Calculated properties

We ran hybrid DFT (HSE06) on NaAlHfO4 (Pnma) and found that its calculated least direct gap is 6.12 eV, its calculated band gap with spin-orbit coupling is 6.07 eV, its density is 5.72 g/cm³ and its energy above competing phases is 46 meV/atom.
When ZrScLuCaS6 (C2) is calculated with DFT (r2SCAN), the calculated least direct gap is 2.21 eV.
When BeLa2GeO6 (Fm-3m) is calculated with hybrid DFT (HSE06), the calculated least direct gap is 5.00 eV.
We ran hybrid DFT (HSE06) on NbLi5O5 (C2/m) and found that its calculated least direct gap is 4.77 eV.
We ran r2SCAN+rVV10 on ThCs2O3 (Cmcm) and found that its calculated least direct gap is 3.20 eV.
We ran hybrid DFT (HSE06) on Ni5Sb4O15 (P2_1) and found that its calculated least direct gap is 2.31 eV, its density is 5.81 g/cm³ and its energy above competing phases is 101 meV/atom.
Experimentally, BiS2 (C2/m) has a band gap of 1.1 eV (monoclinic high-pressure phase, powder, UV-Vis-NIR spectroscopy). When BiS2 (C2/m) is calculated with hybrid DFT (HSE06), the calculated least direct gap is 1.91 eV and the calculated band gap with spin-orbit coupling is 1.23 eV.
Measurements on Mo3La2O12 (C2/c) find a band gap of 3.6 eV (crystalline Mo3La2O12 with isolated MoO4 tetrahedra, powder, diffuse reflectance) and a density of 4.77 g/cm³ (given as specific gravity). When Mo3La2O12 (C2/c) is calculated with hybrid DFT (HSE06), the calculated least direct gap is 5.26 eV, the density is 4.82 g/cm³ and the energy above competing phases is 21 meV/atom.
We ran hybrid DFT (HSE06) on AgCaPO4 (Cmcm) and found that its calculated least direct gap is 4.77 eV.
We ran hybrid DFT (HSE06) on Sc2Sr3O5Cl2 (I4/mmm) and found that its calculated least direct gap is 6.07 eV and its calculated band gap with spin-orbit coupling is 5.78 eV.
We ran hybrid DFT (HSE06) on Re4V2Ta4O29 (C2) and found that its calculated least direct gap is 2.85 eV.
We ran hybrid DFT (HSE06) on IrTi8Al15O40 (P1) and found that its calculated least direct gap is 2.69 eV, its calculated band gap with spin-orbit coupling is 2.46 eV, its density is 4.11 g/cm³ and its energy above competing phases is 42 meV/atom.
We ran hybrid DFT (HSE06) on BiAlB2O6 (P6_3/m) and found that its calculated least direct gap is 5.44 eV and its calculated band gap with spin-orbit coupling is 4.40 eV.
We ran hybrid DFT (HSE06) on NdCsTe2 (R-3m) (remark: 4f levels left out) and found that its calculated least direct gap is 2.56 eV and its calculated band gap with spin-orbit coupling is 1.52 eV.
In the lab, NbLiO3 (R3c) shows a smallest direct gap of 4.0 eV (single crystal, 298 K, direct transition), a band gap of 4.0 eV (approximate value) and a density of 4.7 g/cm³ (single crystal, Li-deficient). When ilmenite-type NbLiO3 is calculated with hybrid DFT (HSE06), the calculated least direct gap is 5.61 eV, the calculated band gap with spin-orbit coupling is 5.61 eV, the density is 4.40 g/cm³ and the energy above competing phases is 24 meV/atom.
We ran hybrid DFT (HSE06) on C3H10PO3N (P2_1) and found that its calculated least direct gap is 7.47 eV.
We ran hybrid DFT (HSE06) on Hf3Lu4S12 (C2/m) and found that its calculated least direct gap is 2.80 eV and its calculated band gap with spin-orbit coupling is 2.30 eV.
When PtSiS (Pbca) is calculated with hybrid DFT (HSE06), the calculated least direct gap is 2.06 eV and the calculated band gap with spin-orbit coupling is 1.89 eV.
When AlSiCN (Pca2_1) is calculated with hybrid DFT (HSE06), the calculated least direct gap is 3.67 eV.
We ran hybrid DFT (HSE06) on TaRbTeO6 (P2/c) and found that its calculated least direct gap is 4.14 eV.
We ran hybrid DFT (HSE06) on NaBiSn3P6O24 (R3) and found that its calculated least direct gap is 3.38 eV and its calculated band gap with spin-orbit coupling is 3.40 eV.
Experiment gives BP (F-43m) a smallest direct gap of 4.25 eV (film, photo- and electroreflectance). We ran hybrid DFT (HSE06) on BP (P6_3mc) and found that its calculated least direct gap is 3.82 eV.
We ran hybrid DFT (HSE06) on Be7C2N2 (Fd-3m) and found that its calculated least direct gap is 2.31 eV.
We ran hybrid DFT (HSE06) on MgGeSeCl2 (P3m1) and found that its calculated least direct gap is 3.24 eV and its calculated band gap with spin-orbit coupling is 2.87 eV.